- trirutile MgBi2O6, under biaxial strain of +1% in the (001) plane: DFT (LDA) total energy per atom referenced to zero strain 1.678 meV atom⁻¹, average of the two in-plane principal stresses (tension taken as positive) 2.087 GPa
- RbSbTe2 in R3m, No. 160: HSE03 cell volume per atom 38 Å³/atom
- BAl2N3 in Cc, No. 9, under biaxial strain of -1% in the (100) plane: DFT (r2SCAN) calculated min. direct gap 3.919 eV
- YMo2B6 in P6/mmm, No. 191: r2SCAN+rVV10 formation energy -0.4 eV per atom
- Pd4Zn2InSn in P4/mmm, No. 123: DFT (PBEsol) bulk modulus B 152 GPa
- MgTe in R-3m, -3% uniaxial strain along [11-20], other dimensions held: r2SCAN+D4 calculated energy gap 2.6 eV; vs measured: unstrained MgTe (F-43m): band gap = 3.6 eV
- HfTaTi2N4 in Pmm2, No. 25: r2SCAN+D3(BJ)+SOC mean density of states in a window of roughly ±0.2 eV centred on EF 0.407 states/eV per atom
- Sr2CaCu in P4mm, No. 99, using the Sr2CaAu cell parameters: MS-B86bl (remark: doubtful) mean density of states in a window of roughly ±0.2 eV centred on EF 0.987 states/eV per atom, mean Fermi speed 3.152 10⁵ m/s
- MgZn4Se5 in R3m: hybrid DFT (HSE06) calculated energy gap 2.5 eV
- Heusler TiCo2Si: AM05 lowest optical-branch frequency at the BZ center (negative for an imaginary mode) 212.7 cm^-1
- magnesium cyanamide in I-42d, No. 122: DFT (PBEsol) static dielectric constant 6
- Rb2TlKH4 in Cmmm, No. 65: rev-vdW-DF2 vt (polycrystal) 1.602 km/s, Debye temperature ΘD from the average sound velocity 187.0 K
- Cs3RbTeHI in I4mm, No. 107: hybrid DFT (HSE06) mass density 3.722 g/cm3, average nearest-neighbor distance ⟨dNN⟩ 3.306 Å, lattice constant a 5.718 Å, c-axis length 20.19 Å, mean nearest-neighbour (NN) separation for cesium 2.990 Å, mean nearest-neighbour (NN) separation for rubidium 3.739 Å
- MnPtH6 in R-3, No. 148: DFT (r2SCAN) cell volume per atom 9 Å³/atom
- beta-lithium aluminide in Fd-3m, No. 227: DFT (PBEsol) λep 0.282, electronic mean free path at T = 300 K 11.30 nm
- Ca2Cu4SeO3 in Cm, No. 8: hybrid DFT (HSE06) calculated energy gap 0.0 eV
- NiAuSn2 in P-3m1: OFR2 formation energy -0.2 eV per atom
- yttrium orthoaluminate perovskite: rev-vdW-DF2 cell volume per atom 10 Å³/atom; vs measured: YAlO3 (P63/mmc): volume = 12.34 Å³/atom (diffraction)
- Ga2TeSe in R-3m, No. 166, [11-20], [1-100] shear strain component = +3%: optB86b-vdW mean density of states in a window of roughly ±0.2 eV centred on EF 0.403 states/eV per atom, mean Fermi speed 9.397 10⁵ m/s
- Zr6CN5 in P-31m, No. 162: hybrid DFT (HSE06) mean density of states in a window of roughly ±0.4 eV centred on EF 0.200 states/eV per atom
- Nb2Pd3Pt3 in C222, No. 21: HISS calculated energy gap 0.0 eV
- AgCu2I4 in P-42m, No. 111, under biaxial strain of -1.2% in the (001) plane: DFT (PBEsol) (remark: without LO-TO splitting) highest phonon wavenumber at q = 0 (without LO–TO splitting) 169 cm^-1
- pyrochlore scandium disilicate, under biaxial strain of -1% in the (111) plane: DFT (r2SCAN) cell volume per atom 9 Å³/atom; vs measured: unstrained Sc2Si2O7 (C2/m): volume = 11.47 Å³/atom (diffraction)
- BaTl2As2 in R-3m, No. 166: PET-OMat-S (machine-learned potential) bulk modulus B 31 GPa